We ran r²SCAN, for the best-conducting or the mean polarisation on AuInAl (R-3m) (remark: above a zero of ε1 at 2.03 eV that is too damped to count) and found that its Epl of the lowest plasmon mode (best-conducting or average polarization) is 11.33 eV.
When HfGeS3 (Pnma) is calculated with HSE06, the calculated electronic band gap is 1.8 eV.
When PbS3 (P21/m) is calculated with HSE06, the calculated electronic band gap is 0.4 eV.
When Ti2GeO6 (Pbcn) is calculated with HSE06, the calculated electronic band gap is 4.0 eV.
We ran HSE06 on CsNbWTe4 (Pbcm) and found that its atomic volume is 33 Å^3/atom.
We ran r2SCAN on Fe4Co3Sn (R-3m) and found that its atomic volume is 13 Å^3/atom.
When Pd4Cu3H3 (R3) is calculated with r²SCAN+rVV10, the atomic volume is 10 Å^3/atom.
We ran r2SCAN on BaSrSi (Pnma) (temperature: 300) and found that its highest principal lattice thermal conductivity (LTC) at 300 K from an r2SCAN phonon BTE calculation is 1.36 W/m·K, its Tr(κL)/3 of the isotopically pure material at 300 K (BTE, r2SCAN functional) is 1.26 W/m·K, its proportion of heat-carrying phonon scattering due to four-phonon interactions in an r2SCAN BTE calculation at 300 K is 13.1 %, its phonon MFP at 50% of cumulative κL at 300 K from the Boltzmann transport equation with r2SCAN is 18.2 nm, its κL along a at 300 K (BTE, r2SCAN) is 1.09 W/m·K and its b-axis κl at T = 300 K obtained by solving the BTE with the r²SCAN functional is 1.36 W/m·K.
We ran r2SCAN on BeSiN2 (Pmc21) and found that its magnetic moment is 0.0 μB/atom.
When Re3Ru2OsB9 (P6_3mc) is calculated with HSE06, the calculated electronic band gap is 0.0 eV.
When MnFeCoGe (P4_2/mmc) is calculated with revTPSS, the maximum magnetic moment on an individual atom is 2.62 μ_B, the magnetisation μ0M is 1.05 T, the abs(P(EF)) is 93 % and the energy of the lowest non-ferromagnetic order relative to the ferromagnetic state is 91 meV per magnetic atom. In experiments on MnFeCoGe (F-43m), the saturation moment per atom is 1.052 μB (5 K, SQUID magnetometry).
When Mg6Pd3Sn (C2/c) is calculated with r2SCAN, the magnetic moment is 0.0 μB/atom.
We ran r²SCAN+rVV10 on ZrTaAsS (P3m1) and found that its magnetic moment is 0.0 μB/atom.
When Ta3Nb3Sn2 (R32) (spin-orbit: if heavy) is calculated with Eliashberg theory (on r²SCAN's linear response, with PBEsol's spin-orbit correction), the superconducting Tc within the isotropic approximation to Eliashberg theory is 22.0 K, the anisotropic Eliashberg Tc (r2SCAN, with any spin-orbit correction) is 20.9 K, the total EPC strength is 2.08, the logarithmic moment ω_log of the Eliashberg spectral function at the r2SCAN level, after any spin-orbit correction is 11.4 meV, the linear specific heat coefficient γel (r2SCAN, incl. any SOC correction) is 89.64 mJ/(mol K²) and the r2SCAN London penetration depth λL in the clean limit, including any SOC correction is 103 nm.
We ran r²SCAN's bands fitted to HSE06's (with spin-orbit coupling) on pyrite-type ZnSe2 (temperature: 600, bands: hse06, carriers: electrons, doping: 19) and found that its bandgap of the input band structure (HSE06 with SOC) is 1.65 eV.
We ran r2SCAN on SnBr2 (P-3m1) and found that its calculated lowest direct bandgap is 2.47 eV. Measurements on SnBr2 (Pnma) find a band gap of 3.4 eV (powder, 300 K, diffuse reflectance).